Computed values

Formula	Space group	System	Method	Remark	E_f [eV per atom]	experiment
MgGeO2	P4/nmm	-	vdW-DF-cx	-	-1.74	-
Li-Ag-Sn compound LiAgSn	P6_3/mmc	-	DFT-PBE	-	-0.24	-
copper iron iodide CuFeI4	Cm	-	rev-vdW-DF2	-	-0.37	-
Ag-Ni-Al compound AgNi3Al4	P4/mmm	-	PET-OMat-S (machine-learned potential)	-	-0.50	-
calcium scandium bismuth oxide Ca2ScBiO6	P4/mmm	-	DFT-PBE	-	-2.24	-
tetragonal potassium niobium oxide	-	-	MACE-MPA-0 (machine-learned potential)	-	-2.60	KNbO3 (orthorhombic perovskite, Amm2): formation enthalpy = -1336 kJ/mol (powder, 298 K, oxide melt solution calorimetry with thermochemical cycle)
MoReS2Se2	P-6m2	-	rSCAN	doubtful: it includes the strain energy of another functional's geometry	-0.53	-
VFeSb	F-43m	-	DFT-PBEsol	-	-0.27	-
Ru-Ni compound Ru2Ni	Fm-3m	-	RPBE	-	0.81	-
PtRu3GeSi3	Pm	-	DFT-PBE	-	-0.53	-
GeSc2Se2Te2	-	sheet	PET-MAD-S 1.6 (machine-learned potential)	doubtful: it includes the strain energy of another functional's geometry	-1.22	-
Al4PAs3	P3m1	-	DFT-PBE	-	-0.52	-
ScBP2	C2/m	-	SCAN	doubtful: it includes the strain energy of another functional's geometry	-0.65	-
Ti-Ta compound TiTa	Cmmm	-	DFT-PBEsol	doubtful: it includes the strain energy of another functional's geometry	0.07	-
LiAsNF	R3m	-	PET-MAD-S 1.6+D3(BJ) (machine-learned potential)	-	-1.25	-
magnesium zirconium oxide MgZr2O5	Cmcm	-	SevenNet-0 (machine-learned potential)	-	-3.19	-